First-principles data

Formula & Symmetry & System & Functional & Volume [Å³/atom] & measured \\
\hline
ZrV4W & F-43m & - & HSE06 & 15.0 & - \\
L12 TaIr3 & Pm-3m & at 2 GPa & r²SCAN & 14.7 & TaIr3 (Pm-3m) at ambient pressure: volume 14.70 Å³/atom (diffraction) \\
D03 Fe3Ga & - & at 6 GPa & HISS & 12.3 & Fe3Ga (Pm-3m) at ambient pressure: volume 12.67 Å³/atom (diffraction) \\
SrCuAs & P63/mmc & - & PBEsol & 21.6 & - \\
Ag2In2Sb & P-3m1 & - & r²SCAN & 24.4 & - \\
WMo2STe3Se2 & Cm & -3% biaxial strain in the (001) plane & r2SCAN+rVV10 & 22.3 & - \\
TlHfS2Cl & P21/m & - & OFR2 & 25.4 & - \\
gallium phosphide & P42/mnm & - & r2SCAN+D3(BJ) & 21.1 & GaP (F-43m): volume 20.24 Å³/atom (diffraction) \\
CoAl2Si & P63/mmc & - & PBEsol & 13.1 & - \\
ZnTiPt6 & P4/mmm & - & r²SCAN & 14.9 & - \\
WTi3C4 & Amm2 & - & PET-OMAD-S (machine-learned potential) & 12.8 & - \\
Cd3ZnTe4 & Pmm2 & - & PBEsol & 32.5 & - \\